chalcopyrite MgSiP<sub>2</sub> (No. 122), +0.5% strain applied along the [100] axis | HSE06 | calculated E<sub>gap</sub> 1.98 eV; vs experimental value: unstrained MgSiP2 (chalcopyrite, I-42d): band gap = 2.03 eV
MgZn<sub>2</sub>O<sub>3</sub> (No. 164) | HSE06 | calculated E<sub>gap</sub> 3.32 eV; vs experimental value: MgZn2O3 (alloy, P63mc): band gap = 3.99 eV (film, optical transmission)
HfTiAg (No. 123) | HSE06 | calculated E<sub>gap</sub> 0.00 eV
NbMo<sub>2</sub>S<sub>3</sub>Se<sub>3</sub> (No. 156), ε = +1% along [1-100], all other strain components zero | rev-vdW-DF2 | calculated E<sub>gap</sub> 0.00 eV
GaAl<sub>3</sub>P<sub>2</sub>Sb<sub>2</sub> (No. 38), -1% strain applied along the [001] axis | DD-RSH-CAM | calculated E<sub>gap</sub> 1.14 eV
ordered Cs<sub>0.5</sub>Rb<sub>0.5</sub>O (No. 39), ordered C2 structure with 50% unlike-atom pairs | DD-r2SCANH | calculated E<sub>gap</sub> 4.87 eV
Tl<sub>2</sub>Cu<sub>2</sub>SnSe<sub>4</sub> (No. 12) | mBEEF | calculated E<sub>gap</sub> 0.00 eV
LiBaSbICl<sub>5</sub> (No. 1) | HSE06 | calculated E<sub>gap</sub> 3.73 eV
Ni<sub>7</sub>Sn (No. 187), at the lattice parameters of Ni<sub>7</sub>Ge | HSE06 | calculated E<sub>gap</sub> 0.00 eV
Ba<sub>2</sub>PdTe (No. 166) | LDA | calculated E<sub>gap</sub> 0.57 eV
ordered Hg<sub>0.25</sub>Zn<sub>0.75</sub>S (No. 156), biaxial ε<sub>∥</sub> = +2%, (0001) plane | evGW0@r2SCAN | calculated E<sub>gap</sub> 2.06 eV
LiAgSc<sub>2</sub>Se<sub>4</sub> (No. 82) | HSE06 | calculated E<sub>gap</sub> 2.82 eV
COSe (No. 160), biaxial ε<sub>∥</sub> = +1.5%, (10-10) plane | HSE06+D3 | calculated E<sub>gap</sub> 5.34 eV
C<sub>5</sub>H<sub>4</sub>Cl<sub>2</sub>OS<sub>2</sub> (No. 15), at the lattice parameters of C<sub>5</sub>H<sub>4</sub>Br<sub>2</sub>OS<sub>2</sub> | optB86b-vdW | calculated E<sub>gap</sub> 3.09 eV
TiTaNbCo (No. 216) | HSE06 | calculated E<sub>gap</sub> 0.00 eV
YFe<sub>2</sub>S<sub>6</sub> (No. 162) | PBEsol | calculated E<sub>gap</sub> 0.00 eV